Calculated properties

compound & space group & functional & result & experiment \\
\hline
Ni$_3$Cu & R$\bar{3}$m & LDA & magnetic moment per atom 0.37 μB per atom & - \\
KLiMgTe2 & I-4m2 & PBEsol & elastic constant C$_{13}$ 9.86 GPa; elastic constant C$_{33}$ 36.76 GPa; elastic constant C$_{44}$ 3.19 GPa; ν$_H$ 0.325 & - \\
MgZnO2 & P3m1 & M06-2X & theoretical smallest direct gap 6.847 eV & MgZnO2 (alloy, P63mc): band gap 4.5 eV (film) \\
ZrNb$_2$Si$_2$ & P4/mbm & PET-OMAD-S (machine-learned potential) & B$_0$ 157 GPa & - \\